DFT-r2SCAN run on Ba2LuO3F (P4/nmm) finished: volume = 18.0 Å³/atom
DFT-r2SCAN run on Bi2ScAlO6 (R3) finished: volume = 12.4 Å³/atom
DFT-r2SCAN run on Ag1 In1 Te2 (I-42m, no. 121) finished: volume = 35.1 Å³/atom; vs observed: Ag1 In1 Te2 (I-42d): volume 33.02 Å³/atom (diffraction)
PET-OMat-S (machine-learned potential) run on Ge1 Si4 Sn1 (Imm2, no. 44), pressurized to 2 GPa finished: volume = 22.6 Å³/atom
DFT-r2SCAN run on Cu1 H2 Zr2 (I4/mmm, no. 139) finished: volume = 12.5 Å³/atom
DFT-r2SCAN run on YScGe2O7 (C2), -2.4% biaxial strain in the (001) plane finished: volume = 12.8 Å³/atom
MACE-MPA-0 (machine-learned potential) run on Cd1 Mg1 Se3 Zn1 (P1, no. 1) finished: volume = 26.9 Å³/atom
r²SCAN+D3(BJ)-ATM run on ZnN6 (P21/c), -0.75% uniaxial strain along [010] (remark: doubtful: the cell isn't fully relaxed) finished: volume = 13.5 Å³/atom
DFT-PBEsol run on La1 O4 Ta1 (Cmc2_1, no. 36), biaxially strained by -1.2% in the (010) plane finished: volume = 13.3 Å³/atom; vs observed: unstrained La1 O4 Ta1 (Cmc21): volume 13.61 Å³/atom (diffraction)
MACE-MPA-0 (machine-learned potential) run on Al1 Pt6 Zr1 (P4/mmm, no. 123) finished: volume = 15.8 Å³/atom
vdW-DF3-opt1 run on TiNbCN (I-4m2) finished: volume = 10.3 Å³/atom
DFT-r2SCAN run on Pd8Ag (I4/mmm) finished: volume = 15.2 Å³/atom
spline MEAM (force field) run on Ta (Im-3m, no. 229), +2.4% [111] uniaxial strain finished: volume = 18.5 Å³/atom; vs observed: unstrained Ta (Im-3m): volume 18.06 Å³/atom (diffraction)
DFT-HSE06 run on Sc2SeS (R-3m) finished: volume = 18.8 Å³/atom
PET-OMat-S (machine-learned potential) run on Ga1 Pt6 Zn1 (Cmmm, no. 65) finished: volume = 15.4 Å³/atom
r²SCAN-L run on ordered Mg0.5Hg0.5Se (C2/m, no. 12) finished: volume = 25.5 Å³/atom
DFT-r2SCAN run on Ge1 O6 Sn2 Sr1 (Imm2, no. 44) (remark: doubtful: this method may have relaxed the cell to another structure than the given one) finished: volume = 13.1 Å³/atom
DFT (LDA) run on Mg1 Pt6 Sn1 (P4/mmm, no. 123) finished: volume = 15.3 Å³/atom
HISS run on ordered InAs0.4Sb0.6 (Imm2, no. 44) finished: volume = 31.6 Å³/atom
r²SCAN+D3(BJ) run on Ga2 Po1 Se4 (I4/m, no. 87) finished: volume = 26.5 Å³/atom
SevenNet-l3i5 (machine-learned potential) run on As1 Cu1 Na2 (Cmcm, no. 63), +2% [001] uniaxial strain finished: volume = 21.5 Å³/atom
DFT-r2SCAN run on Au4SnIn (Cmmm) finished: volume = 19.8 Å³/atom
MACE-MPA-0+D3(BJ) (machine-learned potential) run on S4 Se2 Zr3 (P31m, no. 157) finished: volume = 22.9 Å³/atom
r²SCAN+rVV10 run on Au2Cu2SnIn (I4mm) finished: volume = 17.6 Å³/atom